## akimotoite (MgSiO₃) (R3̄)
DFT (r2SCAN) results
average volume per atom: 8.8 A^3/atom
observed: volume = 8.75 Å³/atom (diffraction)

## KRbSn2O3 (R-3m), -0.8% biaxial strain in the (0001) plane
PET-MAD-S 1.6 (machine-learned potential) results
average volume per atom: 22.3 A^3/atom